First-principles data

Compound  Symmetry  Case  experimental value  Functional  Remark  Result
monoclinic BaTeO$_{3}$  P2$_{1}$/m, No. 11  -  a = 4.633, b = 5.943, c = 7.104 Å (X-ray diffraction, on the paper's own axes)  GGA-PBEsol  doubtful  cell length a 4.509 angstrom
TiVSi4  P21/m  -  -  r²SCAN  -  cell length a 6.812 angstrom; b-axis lattice constant 3.551 angstrom; lattice parameter c 6.930 angstrom; β (conventional cell) 104.7 °
monoclinic TaNb$_{14}$C$_{6}$N$_{9}$  Cm, No. 8  -  -  r²SCAN  -  cell length a 7.725 angstrom; b-axis lattice constant 8.980 angstrom; lattice parameter c 10.03 angstrom
GeSi7  Pm  Bi substituting for Ge, 1 in 4  -  r²SCAN  -  cell length a 6.394 angstrom; b-axis lattice constant 3.871 angstrom; lattice parameter c 6.731 angstrom; ⟨d⟩ from the doped site to its 4 NNs 2.652 angstrom; relative change in volume per atom 2.134 %
monoclinic WMoSe$_{4}$  C2/m, No. 12  Bi atom occupying a Mo lattice site (BiMo), sublattice concentration 1/4  -  PBE+D3(BJ)  -  cell length a 25.92 angstrom; b-axis lattice constant 3.373 angstrom; lattice parameter c 5.864 angstrom; ⟨d⟩ from the doped site to its 6 NNs 2.758 angstrom; relative change in volume per atom 5.131 %
monoclinic HfGeO$_{4}$  C2/c, No. 15  Sb atom occupying a Hf lattice site (SbHf), sublattice concentration 1/4  -  GGA-PBE  -  cell length a 6.953 angstrom; b-axis lattice constant 10.75 angstrom; lattice parameter c 4.918 angstrom; ⟨d⟩ from the doped site to its 8 NNs 2.278 angstrom; relative change in volume per atom 1.966 %
fluorite-type SrCl2  Fm-3m  -  a = 6.99 Å (CaF2 type)  r²SCAN  -  cell length a 6.997 angstrom
AuGa2  Fm-3m  Hg substituting for Ga, 1 in 16  -  r²SCAN  -  cell length a 6.143 angstrom; ⟨d⟩ from the doped site to its 4 NNs 2.776 angstrom; relative change in volume per atom 2.079 %
rocksalt AlN  -  -  a = 4.045 Å (rock-salt (B1), X-ray powder diffraction); AlN (wurtzite, P63mc): density 3.3 g/cm³ (298 K)  GGA-PBE  -  cell length a 4.069 angstrom; crystallographic density D$_{x}$ 4.041 g cm⁻³; average nearest-neighbour interatomic distance 2.035 angstrom; mean Al–neighbor distance (6 nearest neighbors) 2.035 angstrom
monoclinic PtPdSe$_{2}$S$_{2}$  P2$_{1}$/c, No. 14  -  -  LDA  -  cell length a 7.742 angstrom; b-axis lattice constant 5.497 angstrom; lattice parameter c 5.629 angstrom
beta-InSe  P63/mmc  Cl substituting for Se, 1 in 16  -  PBE+D3(BJ)  -  cell length a 4.041 angstrom; lattice parameter c 16.82 angstrom; ⟨d⟩ from the doped site to its 3 NNs 2.754 angstrom; relative change in volume per atom 0.195 %
trigonal MoTaS$_{2}$Se$_{2}$  P3m1, No. 156  Sb atom occupying a S lattice site (SbS) (next to 3 Ta), sublattice concentration 1/8  -  PBE+D3(BJ)  -  cell length a 3.268 angstrom; lattice parameter c 12.66 angstrom; ⟨d⟩ from the doped site to its 3 NNs 2.872 angstrom; relative change in volume per atom 1.166 %